Computed values

With r2SCAN, we obtain for AgGaLiSc (space group #119) a highest zone-center phonon frequency of the computed cell of 383.8 cm⁻¹.
With r²SCAN+rVV10, we obtain for Au2NiZn (space group #119) a formation energy of -0.09 eV/atom.
With HSE06, we obtain for Ca3S4Sn (space group #123) (under 6 GPa pressure) a mean atomic volume of 21.7 Å³/atom.
Calculations on W3S8O (space group Cmmm) (at 6 GPa) with HSE06 yield a mean atomic volume of 24.4 Å³/atom.
Calculations on IrRu7 (space group #42) with MACE-MPA-0 (machine-learned potential) yield a G_H of 222.1 GPa, a VRH Young's modulus of 555.2 GPa, a Poisson's ratio (Hill) of 0.250, a longitudinal wave velocity of the polycrystalline aggregate of 7.050 km s⁻¹, a transverse sound velocity v_t of the polycrystalline aggregate of 4.071 km s⁻¹ and a Debye temperature (elastic) of 559.1 K.
Calculations on InO3Sb (space group #160) (under 1.5 GPa pressure) with DD-PBE0 yield a calculated E_g^dir of 5.636 eV.
With r²SCAN+D3(BJ), we obtain for tungsten dinitride (space group #181) a static k value of 21.2.
Calculations on AsGdOZn (space group #166) with SevenNet-0 (machine-learned potential) yield an incompressibility of 80 GPa.
Calculations on 1T-platinum disulfide ((10-10)-plane biaxial strain: +3%) with SevenNet-l3i5+D3(BJ) (machine-learned potential) yield a mean atomic volume of 18.4 Å³/atom. In experiments on unstrained PtS2 (P-3m1), the volume is 18.26 Å³/atom (diffraction).
With r2SCAN, we obtain for Sc3CuO6 (space group P-1) (-1.5% biaxial strain in the (010) plane) a frequency of the lowest Γ-point optical mode (negative values denote imaginary frequencies) of 150.2 cm⁻¹.
Calculations on AlGaCO (space group Pmm2) with AM05 yield a highest zone-center phonon frequency of the computed cell of 801.3 cm⁻¹ and a mixing enthalpy with respect to P-4m2 Al2CO and P-4m2 Ga2CO of -10.73 meV per atom.
With r²SCAN+D3(BJ)-ATM, we obtain for GeN4Y2Zn (space group #82) (in the unit cell of Sc2ZnGeN4) a calculated E_g of 2.85 eV.
Calculations on diamond (carbon) (uniaxial strain ∥ [111]: +2.4%) with r²SCAN+D4 yield a frequency of the lowest Γ-point optical mode (negative values denote imaginary frequencies) of 1256 cm⁻¹, an ε_∞ (isotropic average) of 5.826, a static refractive index n(0) averaged over directions of 2.414 and a double refraction (n_e − n_o) of 0.072. Measurements on unstrained C (diamond, Fd-3m) find an electronic permittivity of 5.67 (square of refractive index, labelled sodium D line) and a refractive index of 2.417 (average index). Measurements on unstrained C (graphite, P63/mmc) find a size of the birefringence of 0.5 (single crystal).
Calculations on Au2Mn (space group #139) with PBEsol yield a formation energy of -0.06 eV/atom.
With r²SCAN+rVV10, we obtain for Ag2MnSnTe4 (space group #121) a density of states within about 0.2 eV of the Fermi energy of 0.051 states/eV per atom, a spin polarisation near the Fermi level of 14.22 % and a max. atomic spin moment m_s of 4.477 μB.
Calculations on RhZnZr2 (space group #225) with BLYP yield a density of states within about 0.2 eV of the Fermi energy of 1.014 states/eV per atom and a ⟨v_F⟩ of 3.277 10⁵ m/s.